{"formula": "Pt-Ni-Cu-Al compound PtNi6CuAl8", "sg": "Pmmm, no. 47", "case": "uniaxial [001] strain of -1.5%", "xc": "LDA", "DOS near E_F (about ±0.4 eV) [states/eV per atom]": 0.340, "strain energy [meV per atom]": 0.501, "tension-positive uniaxial stress [GPa]": -1.196}
{"formula": "Pt5Pd3Si8 (platinum palladium silicide)", "sg": "Pm, no. 6", "case": "uniaxial [001] strain of -1%", "xc": "PBEsol", "DOS near E_F (about ±0.4 eV) [states/eV per atom]": 0.249, "strain energy [meV per atom]": 0.760, "tension-positive uniaxial stress [GPa]": -1.801}
{"formula": "Ge2SbAlTe5", "sg": "P3m1", "xc": "LDA", "mean atomic volume [Å³ per atom]": 27}
{"formula": "Li2O6SbTa", "sg": "R3, no. 146", "xc": "PBE0@PBE", "theoretical band gap E_g [eV]": 5.5}
{"formula": "ordered Ge0.5Si0.5O2", "sg": "P2, no. 3", "xc": "r2SCAN", "remark": "without LO-TO splitting", "maximum zone-center phonon frequency (no LO-TO splitting) [cm^-1]": 1123}
{"formula": "BaGaIn2NaP4", "sg": "P-42m, no. 111", "case": "-4.5% strain along the [001] axis, no transverse cell relaxation", "xc": "PBEsol+D3(BJ)", "remark": "doubtful", "DOS near E_F (about ±0.2 eV) [states/eV per atom]": 0.047}
{"formula": "AlAs4BGa2", "sg": "P3m1, no. 156", "case": "-4.5% strain along the [1-100] axis, no transverse cell relaxation", "xc": "PBEsol", "strain energy [meV per atom]": 18.92, "tension-positive uniaxial stress [GPa]": -6.884}
{"formula": "MnHgTe2 (manganese mercury telluride)", "sg": "R3m, no. 160", "xc": "LDA", "remark": "not the ground state", "ΔH_f [eV atom⁻¹]": 0.0}
{"formula": "ordered Ga0.5Al1.5O3", "sg": "R3, no. 146", "case": "under biaxial strain of -2.4% in the (0001) plane", "xc": "PBE+D3", "effective mass of electrons [m_e]": 0.39}
{"formula": "rock-salt indium monoselenide", "sg": "Fm-3m, no. 225", "xc": "PET-MAD-S 1.6 (machine-learned potential)", "ΔH_f [eV atom⁻¹]": -0.6, "experiment": "InSe (phase not stated): formation enthalpy -118 kJ/mol, or -0.6115 eV/atom (298.15 K)"}
{"formula": "BN2Sc", "sg": "R3m, no. 160", "xc": "PBEsol", "lowest Γ-point phonon frequency excluding acoustic modes (imaginary reported as negative) [cm^-1]": 165.0}
{"formula": "Ti-Cu-Al compound Ti2CuAl", "sg": "Pmmm, no. 47", "xc": "EAM (force field)", "remark": "doubtful: it relaxed to a cell whose proportions differ from the given one's by over 8%", "mean atomic volume [Å³ per atom]": 16}
{"formula": "Pt4S3Se3Te2", "sg": "Pm", "case": "-0.8% uniaxial strain along [010]", "xc": "PBEsol", "a [Å]": 5.097, "b-axis length [Å]": 3.719, "lattice parameter c [Å]": 13.00, "density [g cm⁻³]": 9.223, "average nearest-neighbor distance [Å]": 2.467, "minimum first-shell distance around Pt [Å]": 2.389}
{"formula": "Be5Hg2S6Te", "sg": "R3m, no. 160", "xc": "PET-OMat-S (machine-learned potential)", "K_0 [GPa]": 66}
{"formula": "ordered GaTe0.5Se0.25S0.25", "sg": "P3m1, no. 156", "xc": "PBE+D3(BJ)", "VRH shear modulus G [GPa]": 17.44, "VRH-averaged elastic modulus E [GPa]": 43.78, "elastic stiffness coefficient c11 [GPa]": 81.12, "elastic stiffness coefficient c12 [GPa]": 21.28, "elastic stiffness coefficient c13 [GPa]": 13.91}
{"formula": "YYbAl2O6 (yttrium ytterbium aluminum oxide)", "sg": "P-3m1, no. 164", "case": "sheared by +1.2% between the [1-100] and [0001] axes", "xc": "r2SCAN", "remark": "4f levels left out", "hole effective mass (harmonic mean over directions) [m_e]": 1.162}
{"formula": "Dy-Mn-Ru compound Dy2MnRu", "sg": "P3c1, no. 158", "xc": "PBE", "a [Å]": 7.530, "lattice parameter c [Å]": 10.80}
{"formula": "C2GeTi3", "sg": "P6_3/mmc, no. 194", "xc": "r2SCAN", "DOS near E_F (about ±0.4 eV) [states/eV per atom]": 0.298}
{"formula": "cubic CsMnF3", "sg": "Pm-3m", "xc": "PET-OMat-S (machine-learned potential)", "remark": "not the ground state", "mean atomic volume [Å³ per atom]": 17}
{"formula": "PtPdCl8 (platinum palladium chloride)", "sg": "Imm2, no. 44", "xc": "PBE", "mean atomic volume [Å³ per atom]": 24}
{"formula": "ordered CdSe0.5S0.5", "case": "two-dimensional crystal", "xc": "HSEsol", "theoretical minimum direct band gap [eV]": 2.449}
{"formula": "SnGe2SiO8", "sg": "Cmm2", "case": "+2% biaxial strain in the (001) plane, other dimensions held", "xc": "HSE06@PBE", "theoretical band gap E_g [eV]": 2.8}
{"formula": "anatase titanium dioxide", "xc": "PET-OMat-S+D3(BJ) (machine-learned potential)", "remark": "without LO-TO splitting", "maximum zone-center phonon frequency (no LO-TO splitting) [cm^-1]": 620, "experiment": "highest zone-centre phonon 639 cm⁻¹ (anatase, powder, Raman)"}
{"formula": "wurtzite aluminum nitride", "sg": "P6_3mc, no. 186", "case": "uniaxial [0001] strain of +2%", "xc": "PBE0", "theoretical minimum direct band gap [eV]": 6.248, "experiment": "unstrained AlN (2H, P63mc): band gap 6.2 eV (direct)"}
{"formula": "Ga2Ge2Te5", "sg": "P-3m1, no. 164", "xc": "rVV10", "a [Å]": 4.198, "lattice parameter c [Å]": 16.84, "density [g cm⁻³]": 5.961, "average nearest-neighbor distance [Å]": 2.884}
{"formula": "ordered Cd0.25Zn0.75S0.75Se0.25", "sg": "P3m1, no. 156", "case": "under biaxial strain of +3% in the (0001) plane", "xc": "PET-OMat-S (machine-learned potential)", "remark": "without LO-TO splitting", "maximum zone-center phonon frequency (no LO-TO splitting) [cm^-1]": 313}
{"formula": "VPtSe2Te2", "sg": "P2/m", "xc": "PBE+D3(BJ)", "density [g cm⁻³]": 8.068, "average nearest-neighbor distance [Å]": 2.584, "a [Å]": 5.584, "b-axis length [Å]": 3.639, "lattice parameter c [Å]": 6.682, "angle between the a and c axes of the conventional cell [deg]": 92.17}
{"formula": "Ca2FeNbO6", "sg": "Amm2", "xc": "PBE", "density [g cm⁻³]": 4.398, "average nearest-neighbor distance [Å]": 2.047, "a [Å]": 7.996, "b-axis length [Å]": 5.520, "lattice parameter c [Å]": 5.558, "average Ca-site bond length (12 nearest neighbors) [Å]": 2.793}
{"formula": "GeSi7", "sg": "Amm2", "case": "at 3 GPa", "xc": "PET-OMAD-S (machine-learned potential)", "lowest Γ-point phonon frequency excluding acoustic modes (imaginary reported as negative) [cm^-1]": 73.87}
{"formula": "boron nitride", "sg": "Fmm2, no. 42", "case": "under biaxial strain of +1.5% in the (010) plane", "xc": "rev-vdW-DF2", "remark": "without LO-TO splitting", "maximum zone-center phonon frequency (no LO-TO splitting) [cm^-1]": 1261, "experiment": "unstrained BN (hexagonal, AA' stacking, P63/mmc): highest zone-centre phonon 1366 cm⁻¹ (Raman spectroscopy)"}
{"formula": "ordered Cd0.5Hg0.5S0.5Te0.5", "sg": "R3m, no. 160", "case": "under biaxial strain of -1.5% in the (0001) plane", "xc": "PBE", "lowest Γ-point phonon frequency excluding acoustic modes (imaginary reported as negative) [cm^-1]": 23.61}
{"formula": "Co2ZrSi2", "sg": "I4/mmm", "xc": "PBE", "ΔH_f [eV atom⁻¹]": -0.8}